Calculated properties

Task: estimate the DFT (r2SCAN) result for NbP in #225 (remark: doubtful).
Answer: mean Fermi velocity 6.585 10⁵ m/s

In experiments on unstrained MgNb2O6 (Pbcn), the volume is 11.31 Å³/atom (diffraction).
Task: estimate the MACE-MPA-0 (machine-learned potential) result for MgNb₂O₆ in #136 ((001) in-plane biaxial strain of -0.5%).
Answer: volume 11.8 Å³ per atom

Q: What does DFT-LDA give for PbMg₂I₆ in #160 (under uniaxial strain of -1.6% in the [0001] direction)?
A: The mean electron effective mass is 0.47 electron masses.

Task: estimate the r2SCAN+D3(BJ)-ATM result for In₃AsSb₂ in #44.
Answer: volume 32.5 Å³ per atom